Computed values

According to r²SCAN, matlockite-type BaIF has an atomic volume of 29.4 A^3/atom. Experimentally, it has a volume of 28.74 Å³/atom (diffraction).
At the HSE06 level, defect chalcopyrite CdGa2Se4 shows an atomic volume of 26.4 A^3/atom. In the lab, it shows a volume of 25.28 Å³/atom (diffraction).
According to r²SCAN, Li6Mg7Ge2As4 [P3m1] has an atomic volume of 19.2 A^3/atom.
According to r²SCAN+rVV10, NbOF3 [Cmcm, orthorhombic] has an atomic volume of 12.8 A^3/atom.
At the PBE level, Fe2SiO4F2 [C2, monoclinic] shows an atomic volume of 17.9 A^3/atom.
At the r²SCAN+rVV10 level, the barium magnesium iodide BaMgI4 [P4/nbm, tetragonal] shows an atomic volume of 42.6 A^3/atom.
At the PBE level, Sc2Mo3Si [P63/mmc] shows an atomic volume of 17.5 A^3/atom.
According to r²SCAN, La4Mg4Pb5 [I4/mmm] has an atomic volume of 31.4 A^3/atom.
According to r²SCAN, the silver chromium zirconium selenide AgCrZrSe4 [Imma, orthorhombic] has an atomic volume of 23.8 A^3/atom.
At the r²SCAN+U level, the rubidium cobalt fluoride Rb3CoF6 [Fm-3m, cubic] (spin polarisation off) shows an atomic volume of 17.5 A^3/atom.
According to r²SCAN, VIr3 intermetallic [Pm-3m, cubic] has an atomic volume of 13.8 A^3/atom. In the lab, it shows a volume of 13.85 Å³/atom (diffraction).
At the r²SCAN+U level, the lithium calcium vanadium oxide LiCaVO4 [I-4, tetragonal] shows an atomic volume of 12.2 A^3/atom.